Computed values

When Fe3Ga (Fm-3m) is measured, the ordered moment is 2.5 μB (for Fe). According to GGA-PBEsol, D03 Fe3Ga has a N(E) within ~0.2 eV of E_F of 0.916 states/eV per atom, a mean Fermi velocity ⟨v_F⟩ of 2.567 10⁵ m/s, a spin polarization near E_F of -42.98 % and a largest atomic spin magnetic moment of 2.399 μB.
According to GGA-PBE, KScSn2O6 (space group No. 38) has a directionally averaged hole effective mass (harmonic mean) of 1.633 m_e.